Simulation summary

M06 predicts that Na2GeMoN4 (space group I-4) (+1.6% uniaxial strain along [001], other dimensions held) has a calculated minimum vertical band gap of 3.937 eV.
SevenNet-l3i5 (machine-learned potential) predicts that intermetallic Zn4Pd2GaAl (space group P-6m2) has a ΔHf of -0.39 eV/atom.
r²SCAN gives KRb3BrCl3F4 (space group Amm2) an average ε∞ of 2.546 and a long-wavelength refractive index n∞ averaged over polarisation directions of 1.596.
HSE gives Cd2SnGeP4 (space group I-4) a calculated minimum vertical band gap of 1.407 eV.
HSE gives NaBaYWO6 (space group F-43m) a calculated minimum vertical band gap of 3.967 eV.
HSEsol gives Ca3Ta2O8 (space group R-3m) a calculated minimum vertical band gap of 5.558 eV.
GGA-PBEsol gives CsLiSe (cesium lithium selenide) (space group P-6m2) an εs of 8.7.
GGA-PBEsol predicts that In2SiO5 (space group Cmcm) has an electron band mass of 0.26 m0.
B1WC predicts that BaSbAuTe3 (space group P2_1/m) has a calculated energy gap of 1.01 eV.
SevenNet-l3i5 (machine-learned potential) predicts that Ru5TiSi4 (ruthenium titanium silicide) (space group P4/mmm) has a bulk modulus B0 of 251 GPa.
r²SCAN predicts that GaAl2N3 (gallium aluminum nitride) (space group P-3m1) (+3.6% shear, axes [0001] and [1-100]) has a strain energy of 6.130 meV atom⁻¹ and a shear stress of 6.312 GPa.
GGA-PBEsol gives B3As2Sb (space group Imm2) a calculated minimum vertical band gap of 1.296 eV.
PET-OMat-S (machine-learned potential) predicts that BeZnGe2N4 (space group I-4) has a bulk modulus B0 of 173 GPa.
HSE gives BaAsO3 (space group Fm-3m) a calculated minimum vertical band gap of 2.807 eV.
r²SCAN gives MnCaSe2 (space group R-3m) (remark: not the ground state) a net magnetization of 1.25 μB per atom.
r²SCAN gives intermetallic W2Ru6Al3Ga (space group I4mm) a ΔHf of -0.47 eV/atom.
DD-RSH-CAM predicts that methane (space group I-43m) has a calculated energy gap of 13.02 eV.
GGA-PBEsol gives sodium lutetium sulfide (space group R-3m) (biaxial ε∥ = -1.5%, (0001) plane) a calculated minimum vertical band gap of 2.909 eV.
LDA predicts that C49 titanium disilicide (ε_[001] = +1.5%, uniaxial) has a cell volume per atom of 13.8 Å3/atom. In experiments on unstrained TiSi2 (Fddd), the volume is 14.14 Å³/atom (diffraction).
r²SCAN predicts that chalcopyrite zinc germanium dinitride has a cell volume per atom of 11.3 Å3/atom. Experiment gives ZnGeN2 (Pna21) a volume of 11.40 Å³/atom (diffraction).
DD-RSH-CAM gives HfZrTiS6 (hafnium zirconium titanium sulfide) (space group Cm) (ε_[010] = -1.2%, uniaxial) a calculated energy gap of 1.39 eV.
r²SCAN gives intermetallic WRuAg2 (space group Ama2) a D(E) averaged from about 0.2 eV below to about 0.2 eV above EF of 0.496 states/eV per atom.
HSE gives RbAgZnSe2 (space group Cmme) a cell volume per atom of 28.9 Å3/atom.
WC predicts that indium(II) telluride (space group Fm-3m) has a D(E) averaged from about 0.2 eV below to about 0.2 eV above EF of 0.495 states/eV per atom and an average band velocity magnitude at EF of 9.468 10⁵ m/s.